Formula, Space group, Case, Functional, Remark, Result, measured
CN5Nb5Zr, "P4mm, No. 99", -, PET-OMat-S (machine-learned potential), -, ΔEf -1.03 eV atom⁻¹, -
BiBr9Cs3Sb, "P3m1, No. 156", +3.38% shear strain between [11-20] and [1-100], HSE06@PBE, -, computed band gap 2.75 eV, -
Ti3Nb3Al2C4, P-3m1, "+2% biaxial strain in the (0001) plane, other dimensions held", r2SCAN, -, average distance from each atom to its closest neighbor 2.291 Å; shortest Al–X distance (X in the first shell) 2.915 Å; maximum first-shell bond length around aluminum 3.159 Å, -
TaNb2C3, Immm, -, PBE, -, average DOS within approximately ±0.2 eV of the Fermi level 0.339 states/eV per atom, -
zinc-blende aluminum monophosphide, "F-43m, No. 216", -3% biaxial strain in the (110) plane, PET-OMat-S (machine-learned potential), -, atomic volume 20.1 Å³/atom, -
L12 Pt3Ag, Pm-3m, -, PET-OMat-S (machine-learned potential), -, atomic volume 16.0 Å³/atom, volume 14.83 Å³/atom (diffraction)
Al2GeO7Si, "Cm, No. 8", -, PBEsol, -, electron effective mass 0.44 mₑ, -
tantalum(III) nitride, "P63mc, No. 186", -, HSE06, -, computed band gap 0.00 eV, "TaN (ε, hexagonal B35): band gap 0 eV (a metal, no gap)"
Al2NP, "R3m, No. 160", "+1% uniaxial strain along [1-100], other dimensions held", PET-OMAD-S (machine-learned potential), without LO-TO splitting, highest-frequency Γ mode without LO–TO splitting 640 cm⁻¹, -
CuO2Sn, -, atomically thin sheet, PBE+D3(BJ), doubtful, average DOS within approximately ±0.2 eV of the Fermi level 0.237 states/eV per atom, -
Ba3Hf2SnO9, P-3m1, -, MACE-MPA-0 (machine-learned potential), -, elastic stiffness constant C44 92.31 GPa, -
O8PbSn3, "Cmmm, No. 65", -, PBE, -, frequency of the lowest Γ-point optical mode (negative values denote imaginary frequencies) 87.88 cm⁻¹, -